Computed values

[DFT-PBEsol] fct PtFe, at 6 GPa: net spin moment = 0.0 μB per atom [lab value: PtFe (P4/mmm) at ambient pressure: net moment = 1.7 μB/atom]
[PET-OMat-S (machine-learned potential)] matlockite (PbFCl) in P4/nmm, no. 129: volume = 21 Å^3/atom [lab value: volume = 20.31 Å³/atom (diffraction)]
[MACE-MPA-0 (machine-learned potential)] tetragonal HfSnSiGeO8 in I-4m2, no. 119: bulk modulus B_0 = 198 GPa
[DFT-PBE] AgBiCl4, sheet, +2% uniaxial strain along the shortest lattice vector: ΔE vs. the undeformed cell = 1.580 meV per atom, 2D uniaxial stress σ (positive in tension) = 0.466 N/m
[hybrid DFT (HSE06)] orthorhombic CsBaClI2 in Pmmm, no. 47, same cell size and shape as CsPbClI2: calculated E_g (direct) = 4.076 eV
[DFT-PBEsol] monoclinic yttrium niobate in P2_1, no. 4, at 6 GPa: lattice constant a = 5.085 Å, lattice constant b = 5.153 Å, cell parameter along the c axis = 5.198 Å, mass density = 6.043 g cm⁻³, mean nearest-neighbor separation = 2.028 Å, minimum first-shell coordination distance d_min of O = 1.981 Å [lab value: YNbO4 (C2/c) at ambient pressure: density = 5.52 g/cm³]
[DFT (r2SCAN)] tetragonal Ba2VRuO6 in P4/mmm, no. 123, applied [100]–[001] shear of +1.2%: near-Fermi-level density of states (DOS, window half-width ≈ 0.2 eV) = 0.242 states/eV per atom, max. atomic spin moment m_s = 1.070 μB
[AM05] cubic barium hexaboride in Pm-3m, no. 221, biaxially strained by -1.5% in the (111) plane: ΔE vs. the undeformed cell = 5.298 meV per atom, direction-averaged in-plane stress σ_ip (positive for tension) = -5.138 GPa
[DFT-PBE] InGaAl2N4 in Cm, +2% biaxial strain in the (001) plane: hole effective mass m_h* harmonically averaged over directions = 0.511 mₑ, ΔE vs. the undeformed cell = 8.952 meV per atom, direction-averaged in-plane stress σ_ip (positive for tension) = 5.691 GPa
[DFT-PBE] CoAg2 in P-3m1, on the lattice of CoCu2: near-Fermi-level density of states (DOS, window half-width ≈ 0.2 eV) = 0.731 states/eV per atom, average Fermi velocity = 4.083 10⁵ m/s, near-E_F spin polarization = -56.06 %, max. atomic spin moment m_s = 1.271 μB
[DFT (LDA)] orthorhombic CdSnO2 in Imma, no. 74: hole effective mass m_h* harmonically averaged over directions = 0.443 mₑ
[GLLB-SC] monoclinic AlIn2Ga3N6 in Cm, no. 8, uniaxial [100] strain of +1.5%, laterally clamped: calculated electronic band gap = 1.9 eV